DFT results

formula & symmetry & system & observed & functional & volume [Å3/atom] \\
\hline
VRh & P4/mmm & at 6 GPa & VRh (P4/mmm) at ambient pressure: volume 13.58 Å³/atom (diffraction) & r2SCAN meta-GGA & 13.1 \\
Nb₈TaZr₃ & R3m & - & - & HSE06 hybrid DFT & 19.5 \\
Mg3PN3 & P63/mmc & - & - & OFR2 & 12.9 \\
TlCdSbS & R3m & - & - & MACE-MPA-0 (machine-learned potential) & 32.5 \\
ZrHfCd₂N₄ & P2/m & - & - & HISS+SOC & 12.6 \\
AlW₆Ta & R3̄m & - & - & EAM (force field) & 16.5 \\
MoBaSe₃ & P6₃/mmc & at 1 GPa & - & MS1 & 25.9 \\
TiCu2Ga5 & I4/mmm & +1% biaxial strain in the (001) plane & - & DFT (PBEsol) & 14.4 \\
Sn₃Pb₄Te₇ & R3m & (0001) plane strained biaxially by -2.4% & - & DFT (PBEsol) & 31.7 \\
AuAgIn2 & P3m1 & at 2 GPa & - & DFT (PBEsol) & 19.9 \\
GaNbO4 & P1 & P1 order with 62% unlike pairs & GaNbO4 (C2): volume 12.59 Å³/atom (diffraction) & r2SCAN meta-GGA & 12.5 \\
AlInAu₂Y & P4/nmm & - & - & LAK & 22.2 \\
W₂TiCr₂N₅ & P6̄m2 & P6̄m2 ordering, 0% unlike pairs & - & DFT (PBEsol) & 9.2 \\
Sn₂FeBa₃O₉ & P3̄m1 & uniaxially strained by +0.8% along [112̄0] & - & r2SCAN meta-GGA & 13.6 \\
ZnCd₂Mg₃Te₆ & P3m1 & - & - & HSE06 hybrid DFT & 33.5 \\
PtTlSbO₆ & P312 & - & - & DFT (PBEsol) & 12.6 \\
C₅H₅Br₂N & Pca2₁ & at 3 GPa & C5H5Br2N (Pca21) at ambient pressure: volume 13.58 Å³/atom (297 K, diffraction) & vdW-DF3-opt2 & 11.2 \\
In₂AgSn₂Co₃ & R3m & - & - & r2SCAN meta-GGA & 17.5 \\
CoZnKH₆ & P312 & at 5 GPa & - & r2SCAN meta-GGA & 9.6 \\
ZrBi₂BaO₆ & R3 & - & - & DFT (PBEsol) & 16.1 \\
BiAg₃Se₄ & I4̄2m & (001) plane strained biaxially by -1.2% & - & PET-MAD-S 1.6 (machine-learned potential) & 28.4 \\
Si₂CGe & Cmm2 & - & - & r2SCAN meta-GGA & 15.0 \\
NiAs-type AlAs & P63/mmc & -1% uniaxial strain along [0001] & unstrained AlAs (F-43m): volume 22.67 Å³/atom (diffraction) & TPSS & 18.3 \\
NiCoMn₅ & R3m & (0001) plane strained biaxially by +1% & - & r2SCAN meta-GGA & 10.5 \\
Ir₃Hf₂Y₂ & R3̄m & - & - & r2SCAN meta-GGA & 20.9 \\
HgEu & Pm3̄m & - & volume 29.21 Å³/atom (diffraction) & r2SCAN meta-GGA & 28.9 \\
IrTeBr & C2/m & - & - & PET-OMat-S+D3(BJ) (machine-learned potential) & 24.2 \\
AlCuPt & Imma & - & - & DFT (PBEsol) & 13.2 \\
hcp cobalt & P6₃/mmc & uniaxially strained by -2.4% along [11̄00] & unstrained Co (P63/mmc): volume 11.08 Å³/atom (diffraction) & TM & 10.4 \\
Ga₄As₃Bi & Amm2 & Amm2 ordering & - & DFT (PBEsol) & 25.1 \\
WV₂HfO₁₀ & P4 & at 10 GPa & - & DFT (PBEsol) & 11.4 \\
SnAgSr & P6̄m2 & - & - & HSE03 & 27.8 \\